r²SCAN gives Heusler AlNbNi2 a lattice constant a of 5.948 Å. As measured, it has a = 5.97 Å.
r²SCAN+D3 predicts that tetragonal zircon BiO4V (space group I41/amd, No. 141) has a lattice constant a of 7.276 Å and a cell parameter along the c axis of 6.432 Å. When BiO4V (I41/amd) is measured, a = 7.3, c = 6.457 Å (zircon).
BLYP gives LaCuOS (space group P4/nmm) a lattice constant a of 4.068 Å and a cell parameter along the c axis of 8.810 Å. Experimentally, it has a = 3.996, c = 8.517 Å (powder, X-ray diffraction).
HSE06+D3 gives Bi2O6W (space group Pca21, No. 29) a lattice constant a of 5.401 Å, a b-axis lattice constant of 16.346 Å and a cell parameter along the c axis of 5.406 Å. Measurements on it find a = 5.437, b = 16.43, c = 5.458 Å (diffraction, on the paper's own axes).